Computed values

Ta2AlC MAX phase in P63/mmc, at 15 GPa
functional: HSE12s+SOC
cell volume per atom: 13.3 Å^3/atom

tetragonal Ga3Rh2Fe in P4/mmm
functional: PET-OMat-S (machine-learned potential)
cell volume per atom: 13.3 Å^3/atom

monoclinic Al2Ni in C2/m, +0.75% (100) biaxial strain
functional: DFT (LDA)
cell volume per atom: 13.1 Å^3/atom

Ni2SiO4 in Fd-3m, +1% biaxial strain in the (001) plane
functional: DFT-r2SCAN
cell volume per atom: 9.4 Å^3/atom
experiment: unstrained Ni2SiO4 (Fd-3m): volume 9.30 Å³/atom (296 K, diffraction)

monoclinic C6FI2N3O6 in C2, at 1 GPa
functional: PET-OMat-S+D3(BJ) (machine-learned potential)
cell volume per atom: 14.4 Å^3/atom

tetragonal BaSr2BN3 in P4/mmm
functional: BEEF-vdW
cell volume per atom: 19.6 Å^3/atom

hexagonal tin (Sn) in P63/mmc
functional: DFT-PBEsol
cell volume per atom: 34.8 Å^3/atom
experiment: Sn (I41/amd): volume 27.05 Å³/atom (diffraction)

tetragonal ordered Mg0.4Hg0.6Te in I-4m2
functional: DFT-r2SCAN
cell volume per atom: 34.8 Å^3/atom

monoclinic Ag2SiSe3 in Cc
functional: DFT-PBEsol
cell volume per atom: 22.8 Å^3/atom

cubic CoNbTaTi in F-43m
functional: DFT-HSE06
remark: doubtful: a missing or small moment may come from starting with too little spin, or none
cell volume per atom: 15.2 Å^3/atom

Pt5Ni in P4/mmm, spins alternating (001) planes
functional: DFT-PBEsol
cell volume per atom: 14.3 Å^3/atom

triclinic C16H11IO in P1
functional: r2SCAN+rVV10+SOC
cell volume per atom: 10.8 Å^3/atom